DFT results

PBE+D3(BJ) run on wurtzite aluminium nitride, (0001) plane strained biaxially by -1% finished: electron effective mass = 0.31 m_e
DFT (PBE) run on InGaN2 in P3m1, +2.4% biaxial strain in the (0001) plane, other dimensions held (remark: doubtful: the gap is so narrow that the bands may be inverted) finished: electron effective mass = 0.04 m_e
DFT-LDA run on cubic Rb4IF3 in #221 finished: electron effective mass = 0.45 m_e
DFT (PBE) run on trigonal YScN2 in #156 finished: electron effective mass = 0.71 m_e
r2SCAN meta-GGA run on trigonal GaBNP in #156, under biaxial strain of +3% in the (0001) plane, other dimensions fixed finished: electron effective mass = 0.23 m_e
DFT (PBE) run on tetragonal bismuth oxyselenide (Bi2O2Se) in #139, (001) plane strained biaxially by +2.25% (remark: doubtful: the gap is so narrow that the bands may be inverted) finished: electron effective mass = 0.15 m_e; vs experimental value: unstrained Bi2O2Se (I4/mmm): electron mass 0.37 m_e (along c)
r2SCAN+rVV10 run on tetragonal GaAlSb2 in #122 finished: electron effective mass = 0.15 m_e
PBE+D3(BJ) run on antifluorite Na2S in Fm-3m finished: electron effective mass = 0.29 m_e
DFT (PBEsol) run on monoclinic GaAl2PSb2 in #8, constrained to the GaAl2AsSb2 lattice finished: electron effective mass = 0.21 m_e
revPBE run on zinc-blende copper monobromide finished: electron effective mass = 0.15 m_e; vs experimental value: electron mass 0.28 m_e
AM05 run on CaCN2 in R-3m finished: electron effective mass = 0.62 m_e
DFT (PBEsol) run on tetragonal MgZnO2 in #122 finished: electron effective mass = 0.27 m_e
r2SCAN+D3(BJ) run on trigonal GaAlN2 in #156, (0001) plane strained biaxially by +2.4% finished: electron effective mass = 0.23 m_e
DFT (PBEsol) run on pyrite-type MgSe2 in Pa-3 finished: electron effective mass = 0.61 m_e
GLLB-SC run on chalcopyrite silver gallium disulfide finished: electron effective mass = 0.18 m_e
SCAN run on rock-salt NaBr in Fm-3m, -1% biaxial strain in the (110) plane finished: electron effective mass = 0.33 m_e
DFT (PBE) run on rhombohedral ScAlN2 in #160, under uniaxial strain of +1% in the [1-100] direction (remark: doubtful) finished: electron effective mass = 1.69 m_e
DFT (PBEsol) run on cubic Ga3AlP4 in #215, constrained to the Ga3AlAs4 lattice finished: electron effective mass = 0.09 m_e
DFT-LDA run on trigonal TiSiC2 in #156, under uniaxial strain of +1.5% in the [11-20] direction (remark: doubtful: the k-points may have missed a band edge, or a crossing of bands) finished: electron effective mass = 0.29 m_e
vdW-DF-cx run on lithium niobite (LiNbO2), at 16 GPa finished: electron effective mass = 1.51 m_e
DFT (PBE) run on NaNCO in R3m, -1% biaxial strain in the (0001) plane finished: electron effective mass = 0.64 m_e
DFT-LDA run on anatase titanium(IV) oxide finished: electron effective mass = 0.52 m_e; vs experimental value: electron mass 1 m_e (anatase, approximate)
r2SCAN meta-GGA run on alpha-germanium(II) telluride finished: electron effective mass = 0.19 m_e
DFT (PBEsol) run on CaC2 in I4/mmm finished: electron effective mass = 0.43 m_e
DFT (PBEsol) run on zinc-blende ZnSe in F-43m finished: electron effective mass = 0.09 m_e; vs experimental value: electron mass 0.17 m_e (zincblende, 300 K, density-of-states)
DFT (PBE) run on rhombohedral NaYSe2 in #166 finished: electron effective mass = 0.53 m_e
DFT (PBEsol) run on B3 aluminum monophosphide, at 4 GPa finished: electron effective mass = 0.31 m_e
SCAN run on O3-NaScO2 finished: electron effective mass = 1.12 m_e
DFT (PBEsol) run on trigonal Rb2Sb2Al2O7 in #164 finished: electron effective mass = 0.72 m_e
GLLB-SC run on monoclinic Ca2MgC3N6 in #12 finished: electron effective mass = 0.63 m_e
DFT (PBE) run on rock-salt calcium monosulfide, at 3 GPa finished: electron effective mass = 0.41 m_e
LDA (VWN) run on half-Heusler ScNiSb, at 5 GPa (remark: doubtful: the gap is so narrow that the bands may be inverted) finished: electron effective mass = 0.80 m_e